{"compound": "B2 RhSc", "system": "(1 1 0) facet", "method": "r²SCAN+rVV10", "work function φ [eV]": 4.08}
{"compound": "Al2OsCo", "space_group": "P4/mmm, tetragonal", "method": "r²SCAN", "formation enthalpy [eV atom⁻¹]": -0.49}
{"compound": "CuYSrS3", "space_group": "Pnma, orthorhombic", "method": "r²SCAN", "bulk modulus B [GPa]": 59}
{"compound": "Ga2Co3Ta", "space_group": "P-3m1, trigonal", "method": "r²SCAN", "calculated density [g/cm^3]": 11.01, "E_compound − E_competing phases [meV atom⁻¹]": 34, "cohesive energy per atom [eV atom⁻¹]": 4.88, "D(E_F) [per eV per atom]": 0.22}
{"compound": "Zn4Pd4La3", "space_group": "Immm, orthorhombic", "method": "r²SCAN", "formation enthalpy [eV atom⁻¹]": -0.72}
{"compound": "GdTa3O9", "space_group": "C2/c", "method": "r²SCAN+rVV10", "remark": "the magnetic order is undecided", "maximum local magnetic moment [Bohr magnetons]": 6.85, "magnetisation μ_0M [T]": 0.31, "min(E_non-FM) − E_FM [meV per magnetic atom]": 0.0}
{"compound": "K3Ta3O12B2", "space_group": "P-62m, hexagonal", "system": "(20-21) facet", "method": "r²SCAN", "remark": "perhaps lowered by a distortion", "surface energy [J/m2]": 1.44}
{"compound": "Au4Ag3", "space_group": "Immm, orthorhombic", "method": "r²SCAN", "formation enthalpy [eV atom⁻¹]": -0.07}
{"compound": "Nb3ZrC4", "space_group": "R-3m, rhombohedral", "method": "r²SCAN", "net magnetization [μB/atom]": 0.00}
{"compound": "InZnAsTe", "space_group": "Pmn21, orthorhombic", "method": "HSE", "calculated E_g (direct) [eV]": 1.24}
{"compound": "chalcopyrite SnCdP2", "method": "the study of doping limits (r²SCAN+rVV10, against HSE06's band edges)", "E_C − E_F at the n-type doping limit [eV]": -0.28, "lowest Fermi level attainable by p-type doping, referenced to the VBM [eV]": 0.13}
{"compound": "epsilon-Bi2O3", "space_group": "Pccn, orthorhombic", "method": "DD-r²SCANH with spin-orbit coupling", "lowest direct band-to-band transition energy minus band gap in DD-r2SCANH [eV]": 0.00}
{"compound": "Gd2SrO4", "space_group": "Pnma, orthorhombic", "method": "HSE", "maximum local magnetic moment [Bohr magnetons]": 6.86, "magnetisation μ_0M [T]": 0.00, "min(E_non-FM) − E_FM [meV per magnetic atom]": -2, "experimental value": "ordered moment = 6.8 μB (for Gd, 1.6 K, powder neutron diffraction)"}
{"compound": "MgHoGe", "space_group": "P-62m, hexagonal", "method": "r²SCAN", "bulk modulus B [GPa]": 72}
{"compound": "Na2AgSn2", "space_group": "I41/amd", "method": "r²SCAN+rVV10", "calculated density [g/cm^3]": 5.35, "E_compound − E_competing phases [meV atom⁻¹]": 22, "cohesive energy per atom [eV atom⁻¹]": 2.67, "D(E_F) [per eV per atom]": 0.22}
{"compound": "Zr6Pd7Ga16", "space_group": "Fm-3m", "system": "neutral Pd vacancy, Pd-rich", "method": "r²SCAN", "formation energy E_f [eV]": 1.90}
{"compound": "ZnFe14Ge", "space_group": "Cmmm, orthorhombic", "method": "r²SCAN", "mean atomic volume [A^3/atom]": 11.9}
{"compound": "MnHf24Ge15", "space_group": "Imm2, orthorhombic", "method": "r²SCAN", "bulk modulus B [GPa]": 140}
{"compound": "ZnCdTe2", "space_group": "I-42d, tetragonal", "system": "Pb-on-Te substitution", "method": "the study of a defect (r²SCAN+rVV10, against HSE06's band edges)", "defect formation energy for a midgap Fermi level, minimized over the allowed atomic chemical potentials [eV]": 2.13}
{"compound": "La3Pt2Cu", "space_group": "Pnma", "method": "r²SCAN+rVV10", "calculated density [g/cm^3]": 9.56, "E_compound − E_competing phases [meV atom⁻¹]": 31, "cohesive energy per atom [eV atom⁻¹]": 5.70, "D(E_F) [per eV per atom]": 0.92}
{"compound": "C54 TiSi2", "space_group": "Fddd, orthorhombic", "system": "(1 3 1) facet", "method": "r²SCAN", "surface energy [J/m2]": 1.82}
{"compound": "Pd5ZrSi", "space_group": "P4/mmm, tetragonal", "system": "(0 0 1) facet, slab: large", "method": "BEEF-vdW, on RPBE's structures", "H adsorption energy (BEEF-vdW) [eV]": -0.31, "S adsorption energy (BEEF-vdW) [eV]": -1.16, "ΔE_H* − ΔE_S* from BEEF-vdW [eV]": 0.85}
{"compound": "SnPb2Ca5Br16", "space_group": "Cm, monoclinic", "method": "HSEsol", "static k value": 9.0}
{"compound": "PdWTi2", "space_group": "P4/mmm, tetragonal", "system": "Zn interstitial", "method": "r²SCAN", "single-atom zinc binding energy in the host [eV]": -3.46, "voltage on addition of one Zn atom [V]": -1.73, "relaxation volume of one Zn interstitial [Å^3]": 22.0, "change in total magnetization of the cell upon insertion of one Zn atom [Bohr magnetons]": 0.00}
{"compound": "SnZn15Hg8Mg8Se32", "space_group": "P-4, tetragonal", "method": "HSEsol", "calculated band-gap energy (incl. SOC) [eV]": 0.89, "calculated density [g/cm^3]": 5.64, "E_compound − E_competing phases [meV atom⁻¹]": 40}
{"compound": "ZrSr2N2", "space_group": "P-3m1, trigonal", "method": "r²SCAN+rVV10", "interlayer slip barrier per unit area [meV Å⁻²]": 0.09, "energy barrier for interlayer sliding at the more resistant gap if two exist [meV Å⁻²]": 0.09}
{"compound": "Ta3FeS6", "space_group": "P6322, hexagonal", "method": "r²SCAN", "formation enthalpy [eV atom⁻¹]": -1.16}
{"compound": "InMgAgSe3", "space_group": "C2221, orthorhombic", "method": "r²SCAN+rVV10", "mean atomic volume [A^3/atom]": 27.0}
{"compound": "Mn3BaO6", "space_group": "P21/c, monoclinic", "method": "r²SCAN+U", "net magnetization [μB/atom]": 0.00}
{"compound": "Rh3ScSi2", "space_group": "P6/mmm, hexagonal", "system": "(30-31) facet", "method": "r²SCAN", "remark": "perhaps lowered by a distortion", "surface energy [J/m2]": 1.76}
{"compound": "Hf4CN2", "space_group": "C2/m, monoclinic", "system": "neutral vacant N site, under nitrogen-rich conditions", "method": "r²SCAN", "formation energy E_f [eV]": 3.83}
{"compound": "Zr3Li4S8", "space_group": "R-3m, rhombohedral", "method": "r²SCAN", "mean atomic volume [A^3/atom]": 19.1}